Computed values

tetragonal AgZr₂ in I4/mmm, No. 139 by MACE-MPA-0 (machine-learned potential) → E_form -0.11 eV/atom
β-gallium selenide by DFT (LDA) → E_form -0.54 eV/atom [lab value: GaSe (P-6m2): formation enthalpy = -0.824 eV/atom (298 K)]
cubic HgZn₂Sn in F4̄3m, No. 216, under 1 GPa pressure by PBE+D3(BJ) → density of states within about 0.2 eV of the Fermi energy 0.374 states/eV per atom, Fermi velocity averaged over the Fermi surface 11.47 10⁵ m/s
orthorhombic ordered Sn₀.₇₅Si₀.₂₅C in Amm2, No. 38, Imm2 configuration by rSCAN (remark: doubtful: it includes the strain energy of another functional's geometry) → relative energy vs. P4̄3m ordering 35.49 meV/atom
orthorhombic Pb₂Si in Imm2, No. 44, +1.5% [100] uniaxial strain by MACE-MPA-0 (machine-learned potential) → volume 33.9 A^3/atom
MnSb in P63/mmc by DFT-PBE (remark: doubtful) → Fermi velocity averaged over the Fermi surface 4.353 10⁵ m/s
tetragonal Sr₂AsVO₆ in P4/mmm, No. 123 by DFT-PBEsol → volume 11.6 A^3/atom
tetragonal Mg₂ZnO₃ in I4/mmm, No. 139, +1.6% [100] uniaxial strain by PBE0@PBE → calculated energy band gap 5.02 eV